First-principles data

[r2SCAN+D4] cubic diamond (C), [111] axis strained uniaxially by -2.4% (remark: without LO-TO splitting): highest optical phonon frequency at Γ = 1403 1/cm [experimental value: unstrained C (diamond, Fd-3m): highest zone-centre phonon 1332 cm⁻¹ (single crystal, Raman)]
[PET-OMAD-S (machine-learned potential)] ordered LiAlS0.5Se1.5 (C2): VRH shear modulus G = 17.86 GPa, Young's modulus (Voigt–Reuss–Hill average) = 46.66 GPa, VRH Poisson's ratio = 0.306, polycrystalline longitudinal elastic wave velocity vl = 4.486 km/s, aggregate shear-wave velocity VS = 2.371 km/s, θD^el = 281.6 K
[LDA] PdKCsO2 (C2/m): theoretical E_gap = 1.10 eV
[GW (G₀W₀@PBEsol)] ordered GaTe0.5S0.5 (P-3m1), +2.25% [1-100]/[0001] shear strain: theoretical E_gap = 1.51 eV
[r2SCAN] SnC2N2S2 (P-1): theoretical lowest direct band-gap energy E_dir = 2.708 eV [experimental value: optical gap 3.37 eV (powder, diffuse reflectance)]
[optB86b-vdW+SOC] MoBiSr4H4 (Cmmm): magnetic moment per atom = 0.48 μB/atom
[r2SCAN+rVV10] BeMn4Se2Te3 (Cm) (remark: not the ground state): cell volume per atom = 27.1 Å^3/atom
[MACE-MPA-0 (machine-learned potential)] CaCdSe2 (P4/mmm): single-crystal elastic constant C44 = 21.58 GPa, VRH Poisson's ratio = 0.278, polycrystalline longitudinal elastic wave velocity vl = 4.109 km/s, aggregate shear-wave velocity VS = 2.277 km/s, θD^el = 256.7 K